Simulation summary

At the DFT-r2SCAN level, LaAl3 (lanthanum trialuminide) (space group Pm-3m) shows an electron-phonon coupling constant λ of 0.532 and an electrons' mean free path at 300 K of 8.120 nm. At the DFT-r2SCAN level, Ti2TaVC4 (space group P2/m) shows an electron-phonon coupling constant λ of 0.653 and an electrons' mean free path at 300 K of 3.640 nm. At the DFT-r2SCAN level, Zr4InB2Se (space group P-6m2) (remark: doubtful) shows an electron-phonon coupling constant λ of 0.703. According to DFT-PBEsol, Sr2ZnAl6 (space group C2/m) (lattice fixed to that of Ca2ZnAl6) has an electron-phonon coupling constant λ of 0.325 and an electrons' mean free path at 300 K of 10.18 nm. According to DFT-r2SCAN, TiIr (space group Cmcm) (lattice fixed to that of VIr) has an electron-phonon coupling constant λ of 0.420 and an electrons' mean free path at 300 K of 7.299 nm. At the DFT-PBEsol level, VTaP2 (space group Pmc21) (remark: doubtful) shows an electron-phonon coupling constant λ of 0.247 and an electrons' mean free path at 300 K of 6.052 nm. At the DFT-r2SCAN level, Nb3TiCN2 (space group Immm) shows an electron-phonon coupling constant λ of 0.802 and an electrons' mean free path at 300 K of 2.653 nm. At the DFT-r2SCAN level, TaRh7 (space group Fm-3m) shows an electron-phonon coupling constant λ of 0.467 and an electrons' mean free path at 300 K of 6.255 nm. According to DFT-r2SCAN, WRu2Ir (space group Cmcm) has an electron-phonon coupling constant λ of 0.360 and an electrons' mean free path at 300 K of 8.434 nm. In experiments on unstrained Mo (Im-3m), the electron–phonon coupling constant is 0.41 (by McMillan's formula, inverted McMillan formula from Tc and the Debye temperature). According to DFT-PBEsol, Mo (space group Im-3m) (+0.5% uniaxial strain along [110]) has an electron-phonon coupling constant λ of 0.427 and an electrons' mean free path at 300 K of 12.73 nm. At the DFT-r2SCAN level, VWCN (space group P3m1) (uniaxially strained by -0.8% along [11-20]) (remark: doubtful) shows an electron-phonon coupling constant λ of 0.106 and an electrons' mean free path at 300 K of 18.64 nm. According to DFT-PBEsol, MoRu3 (space group Pmmn) has an electron-phonon coupling constant λ of 0.637 and an electrons' mean free path at 300 K of 3.939 nm. According to DFT-PBEsol, Si7C (space group Amm2) (remark: doubtful) has an electron-phonon coupling constant λ of 0.121 and an electrons' mean free path at 300 K of 16.56 nm. According to DFT-PBEsol, YRhPt (space group Imma) (on the lattice of LaRhPt) has an electron-phonon coupling constant λ of 0.623 and an electrons' mean free path at 300 K of 2.912 nm. At the DFT-r2SCAN level, HfWGa (space group Imma) shows an electron-phonon coupling constant λ of 0.426 and an electrons' mean free path at 300 K of 4.973 nm. At the DFT-r2SCAN level, WMoPt2 (space group Pmm2) shows an electron-phonon coupling constant λ of 0.370 and an electrons' mean free path at 300 K of 6.800 nm. According to DFT-r2SCAN, Ti2ZrC3 (space group Immm) (lattice fixed to that of Ti2VC3) has an electron-phonon coupling constant λ of 0.168 and an electrons' mean free path at 300 K of 32.62 nm. According to DFT-r2SCAN, PdCu3 (space group Pmm2) has an electron-phonon coupling constant λ of 0.125 and an electrons' mean free path at 300 K of 33.60 nm. According to DFT-r2SCAN, TaNb2C2 (space group Immm) (lattice fixed to that of ZrNb2C2) has an electron-phonon coupling constant λ of 0.676 and an electrons' mean free path at 300 K of 4.312 nm. According to DFT-r2SCAN, Ta3Ru (space group Fm-3m) has an electron-phonon coupling constant λ of 0.269 and an electrons' mean free path at 300 K of 12.12 nm. According to DFT-PBEsol, LaZnCu4 (space group F-43m) (lattice fixed to that of LaAuCu4) has an electron-phonon coupling constant λ of 0.482 and an electrons' mean free path at 300 K of 4.118 nm. At the DFT-r2SCAN level, ScZrRuRh (space group F-43m) shows an electron-phonon coupling constant λ of 0.160 and an electrons' mean free path at 300 K of 23.02 nm. Experiment gives ScPd2Sn (Fm-3m) an electron–phonon coupling constant of 0.52 (polycrystal, by McMillan's formula, inverted McMillan formula from Tc and the Debye temperature). At the DFT-r2SCAN level, full-Heusler ScPd2Sn shows an electron-phonon coupling constant λ of 0.763 and an electrons' mean free path at 300 K of 3.696 nm. At the DFT-r2SCAN level, TiTaW2 (space group Pmmm) shows an electron-phonon coupling constant λ of 0.804 and an electrons' mean free path at 300 K of 3.892 nm. At the DFT-r2SCAN level, ZrMo2C2 (space group Immm) shows an electron-phonon coupling constant λ of 0.714 and an electrons' mean free path at 300 K of 3.712 nm. At the DFT-PBEsol level, Y2PdNiAl4 (space group Amm2) (lattice fixed to that of Y2PdAuAl4) shows an electron-phonon coupling constant λ of 0.411 and an electrons' mean free path at 300 K of 5.628 nm. Experiment gives unstrained Sn (I41/amd) an electron–phonon coupling constant of 0.72 (inversion of superconducting tunnelling spectra). According to DFT-r2SCAN, beta-tin (space group I41/amd) (+1.2% (100) biaxial strain) has an electron-phonon coupling constant λ of 0.902 and an electrons' mean free path at 300 K of 7.732 nm. According to DFT-PBEsol, NiAlGe (space group F-43m) has an electron-phonon coupling constant λ of 0.352 and an electrons' mean free path at 300 K of 13.22 nm. According to DFT-r2SCAN, ordered LaSe0.75S0.25 (space group Pm-3m) has an electron-phonon coupling constant λ of 0.460 and an electrons' mean free path at 300 K of 5.850 nm. At the DFT-r2SCAN level, LaAu (space group Cmcm) shows an electron-phonon coupling constant λ of 0.356 and an electrons' mean free path at 300 K of 7.451 nm. At the DFT-r2SCAN level, Zr3Ag (space group Pm-3n) (lattice fixed to that of Zr3Zn) shows an electron-phonon coupling constant λ of 0.888 and an electrons' mean free path at 300 K of 2.176 nm. At the DFT-r2SCAN level, ordered CuS0.5Te0.5 (space group P-4m2) (+0.8% (100) biaxial strain) shows an electron-phonon coupling constant λ of 0.412 and an electrons' mean free path at 300 K of 6.975 nm.